monoclinic PBrCl3 (Cm, no. 8) was studied in r²SCAN+D4, where its density equals 2.34 g/cm³ and its energy above competing phases equals 39 meV/atom.
orthorhombic V3Mo2B6 (Cmmm, no. 65) was studied in r²SCAN, where its volume equals 9 Å³ per atom.
trigonal Al2Si2O7 (P-31m, no. 162) was studied in r²SCAN, where its volume equals 11 Å³ per atom.
monoclinic NaSb (P21/c, no. 14) was studied in HSE, where its energy of formation equals -0.4 eV per atom. In experiments on it, the formation enthalpy is -66.11 kJ/mol (selected value of Hultgren et al.).